Simulation summary

We ran r2SCAN+rVV10 on Cs6AlSb3 in P63/mmc and found that its cell volume per atom is 44.1 Å3/atom. In the lab, Cs6AlSb3 (P21/m) shows a volume of 44.02 Å³/atom (diffraction).

When La18Pd15Sn14Zn in Amm2 is calculated with r2SCAN, the cell volume per atom is 25.7 Å3/atom.

We ran r2SCAN+rVV10 on HI2Na3 in C2/c and found that its cell volume per atom is 27.1 Å3/atom.

When In4PbTe3 in I4/mcm is calculated with r2SCAN+rVV10, the cell volume per atom is 30.5 Å3/atom.

We ran HSE06 on cadmium perrhenate (CdRe2O8) in Pa-3 and found that its cell volume per atom is 18.9 Å3/atom.

We ran r2SCAN+rVV10 on NbSSe in P321 and found that its cell volume per atom is 21.9 Å3/atom.

When Cs2LuS8Si2Y in P2_1 is calculated with r2SCAN, the cell volume per atom is 26.9 Å3/atom.

We ran r2SCAN on CaPd3 in Pm-3m and found that its cell volume per atom is 17.1 Å3/atom.

When Cd14Te16Ti in P-42m is calculated with r2SCAN, the cell volume per atom is 35.4 Å3/atom.

When AlCuS4Zn2 in I-4 is calculated with HSE06, the cell volume per atom is 19.3 Å3/atom.

We ran r2SCAN+rVV10 on GeO3Sn in R-3 and found that its cell volume per atom is 14.6 Å3/atom.

When PbCdBr4 in I41/a is calculated with r2SCAN+rVV10, the cell volume per atom is 31.2 Å3/atom.

When BeLi3Na3S4 in P6_3mc is calculated with HSEsol, the cell volume per atom is 16.9 Å3/atom.

We ran PBEsol on KN6PSi2Sr2 in P2_1/c and found that its cell volume per atom is 13.9 Å3/atom.

When Cs2NiTe2 in Cmmm is calculated with r2SCAN+rVV10, the cell volume per atom is 35.3 Å3/atom.

We ran r2SCAN+rVV10 on Na5Se8TaW in C2 and found that its cell volume per atom is 27.6 Å3/atom.

When Sr2SnO4 in Pbam is calculated with r2SCAN, the cell volume per atom is 14.8 Å3/atom.

When As4CoFe4H in I4/m is calculated with r2SCAN, the cell volume per atom is 13.7 Å3/atom.

When O7Pt2Tl2 in Fd-3m is calculated with r2SCAN, the cell volume per atom is 12.0 Å3/atom.

When CN3Ti5 in R3 is calculated with r2SCAN, the cell volume per atom is 10.7 Å3/atom.

We ran r2SCAN on Ir4MgNiZn2 in Pmm2 and found that its cell volume per atom is 13.8 Å3/atom.

We ran r2SCAN on AlCMo2 MAX phase and found that its cell volume per atom is 13.2 Å3/atom.

We ran r2SCAN on BaZnSi in P63/mmc and found that its cell volume per atom is 26.9 Å3/atom. As measured, it has a volume of 26.90 Å³/atom (diffraction).

When Sc2TaC2H2 in R-3m is calculated with r2SCAN, the cell volume per atom is 10.5 Å3/atom.